compound  space group  case  method  remark  result  experiment
CaGeN₂  Pna2₁, #33  -  a learned potential, Reuss's bound at 300 K, on a structure that the potential relaxed and DFT didn't  -  Reuss bulk modulus at 300 K by a learned potential 80.1 GPa  -
LuBO3  C2/m  -  r²SCAN  -  formation energy -3.3 eV/atom  -
Mg₇Sr₂As₆  P2/m, #10  -  r2SCAN+rVV10  -  density 3.61 g/cm³; energy above competing phases 15 meV/atom; cohesive energy 3.35 eV/atom  -
AgSrSb  P6₃/mmc, #194  -  r2SCAN+rVV10  -  volume 28 Å³/atom  volume 27.93 Å³/atom (diffraction)
Ga₅V₂  P4/mbm, #127  -  r2SCAN+rVV10  -  magnetic moment 0.0 μB/atom  -
Bi₂PtLi₅  P-4m2, #115  wavelength: 633, thickness: 10  r2SCAN, from the optical spectrum  -  plasma energy of the free electrons 3.77 eV  -
Cd₂OF₂  P-4m2, #115  -  rev-vdW-DF2  -  formation energy -1.7 eV/atom  -
palmierite-type lead orthovanadate  -  -  r²SCAN  -  density-of-states mass of the electrons 11.98 mₑ; electron mass in the lightest direction 4.64 mₑ; electron mass in the heaviest direction 5.46 mₑ; electrons' distance to the next band at their edge 0.05 eV; density-of-states mass of the holes 7.34 mₑ; hole mass in the lightest direction 1.62 mₑ  -
TiZnHo₂O₆  P2₁/m, #11  -  HSE  4f levels left out  computed least direct gap 4.07 eV  -
AcKPo₂  P3m1, #156  -  r2SCAN+rVV10  -  computed band gap 2.1 eV  -
Cd₂MgSr₂  C2/m, #12  -  r²SCAN  -  width of the hyperbolic range of photon energy 0.00 eV; chroma C* 3; lightness L* 85; redness a* -1; yellowness b* 3; least plasma energy over polarisations 2.99 eV  -
CuK₃O  Pm-3m, #221  -  r2SCAN, averaged at 300 K  -  mean hole mass 2.593 mₑ  -
CaAuSb  F-43m  -  r2SCAN+rVV10  -  formation energy -0.9 eV/atom  -
OsMoB₄  P-6m2, #187  -  r²SCAN  -  volume 9 Å³/atom  -
WTiLi₂O₆  Pc, #7  -  r²SCAN  -  density 5.65 g/cm³; energy above competing phases 27 meV/atom; cohesive energy 5.95 eV/atom  -
La5Ge3N  P63/mcm  -  r2SCAN+rVV10  -  energy above competing phases 21 meV/atom; states at Fermi level 0.14 per eV per atom  -
CaSnN2  P63/mmc  -  r²SCAN  -  density-of-states mass of the electrons 0.21 mₑ; electron mass in the lightest direction 0.21 mₑ; electron mass in the heaviest direction 0.22 mₑ; electrons' distance to the next band at their edge 0.84 eV; density-of-states mass of the holes 1.50 mₑ; hole mass in the lightest direction 0.33 mₑ  -
calcium perrhenate  P-3m1, #164  spin-unpolarized  r²SCAN  -  density 4.38 g/cm³; cohesive energy 5.79 eV/atom  CaRe2O8 (phase not stated): density 4.94 g/cm³
BiPaO4  P4/mmm  -  r²SCAN  -  electronic permittivity 6.42; lowest optical vibration at Γ 80 cm⁻¹; highest vibration at Γ, with the longitudinal shift 584 cm⁻¹  -
Cu₄Zr₃Si₄  Immm, #71  -  r²SCAN  -  density 6.51 g/cm³; energy above competing phases -6 meV/atom; cohesive energy 5.29 eV/atom; states at Fermi level 0.44 per eV per atom  -
GeF₃  P2₁/c, #14  -  r²SCAN  -  density 3.65 g/cm³; energy above competing phases 10 meV/atom; cohesive energy 4.05 eV/atom  -
LaCaB₂N₂  Amm2, #38  -  r²SCAN  -  magnetic moment 0.0 μB/atom  -
Li5BaZn4  R-3m  -  r²SCAN  -  density 3.55 g/cm³; cohesive energy 1.67 eV/atom  -
PdGeS  P213  -  r2SCAN+rVV10  -  magnetic moment 0.0 μB/atom  -